We ran PBE+D3 on zinc-blende gallium phosphide (F-43m, no. 216) and found that its shear modulus (Hill average) is 50.18 GPa, its Young's modulus (Hill average) is 123.8 GPa, its elastic constant C11 is 125.0 GPa, its elastic constant C12 is 53.74 GPa, its elastic constant C44 is 63.16 GPa and its Poisson's ratio (Hill average) is 0.234. In experiments on GaP (F-43m), the shear modulus is 56.5 GPa, the Young's modulus is 142 GPa, the C11 is 141.2 GPa (cubic ZnS structure), the C12 is 62.53 GPa (zincblende, single crystal, 300 K, n-type, 1-8e16 cm-3), the C44 is 70.47 GPa (zincblende, single crystal, 300 K, n-type, 1-8e16 cm-3) and the Poisson's ratio is 0.305 (298 K). We ran r²SCAN on the (100) surface of Ga4AlPAs4 (Imm2) (8.0 Å film) and found that its ionization potential is 5.37 eV. We ran GGA-PBE on a neutral S-on-Se antisite in Mg2SSe (P-4m2) (32-atom cell) and found that its mean outward shift of the defect site's first shell of neighbours is -0.093 Å and its largest shift of a host atom is 0.093 Å. We ran HSE on NiNd2O4 (I4/mmm, no. 139) and found that its largest spin moment on one atom is 2.810 μB. As measured, NiNd2O4 (low-temperature tetragonal (LTT) Ruddlesden-Popper, P42/ncm) has an ordered moment of 3.2 μB (powder, for Nd, 1.5 K, earlier experiment). We ran GGA-PBE on a Pb atom occupying a Bi lattice site (Pb_Bi) in BiAgK2Sb2 (P-4m2, no. 115) (1 in 4) and found that its substitution energy is -0.08 eV. We ran PET-MAD-S 1.6+D3(BJ) (machine-learned potential) on Sn2SSe3 (C2/m, no. 12) and found that its shear modulus (Hill average) is 19.72 GPa, its Young's modulus (Hill average) is 50.08 GPa and its Poisson's ratio (Hill average) is 0.270. When a S atom occupying a Cl lattice site (S_Cl) in thallium(I) chloride (Fm-3m, no. 225) (1 in 16) is calculated with GGA-PBE, the lattice constant a is 6.481 Å, the mean distance from the doped site to its 6 nearest neighbours is 3.087 Å and the change in volume per atom is -2.121 %. We ran MACE-MPA-0 (machine-learned potential) on SnSi4 (C2/m, no. 12) and found that its volume is 23.1 Å³/atom.